formula & symmetry & case & functional & theoretical band gap [eV] & experimental value \\
\hline
CaZrPbO$_{5}$ & P$\bar{1}$ & +2.4% uniaxial strain along [100] & PBEsol & 1.5 & - \\
Li$_{2}$MgZnAs$_{2}$ & P$\bar{4}$m2 & - & MN12-L & 1.4 & - \\
Ge$_{2}$Ga$_{2}$Se$_{5}$ & R3m & - & HSE06 & 0.0 & - \\
TiMo$_{2}$V & F$\bar{4}$3m & - & LDA & 0.0 & - \\
Ba$_{5}$La & P4/mmm & - & revTPSS & 0.0 & - \\
MgAgAs-type TiPtGe & - & +1% uniaxial strain along [111] & PBEsol+DMFT & 0.8 & - \\
roquesite (copper indium sulfide) & - & - & HSE06 & 1.2 & band gap = 1.5 eV (optical absorption and thermoreflectance) \\
Hf$_{4}$Pt$_{3}$NiGe$_{4}$ & R3m & - & r2SCAN & 0.9 & - \\
Y$_{3}$Al$_{4}$Ge$_{2}$ & P$\bar{6}$2m & - & HSE06 & 0.0 & - \\
Sc2Se3 & R-3c & - & HSE06 & 2.0 & Sc2Se3 (Fddd): band gap = 2.13 eV \\
K$_{2}$NaI$_{3}$ & Immm & - & DD-PBE0 & 6.0 & - \\
TiSiO$_{4}$ (titanium orthosilicate) & P2/c & - & M05 & 4.7 & - \\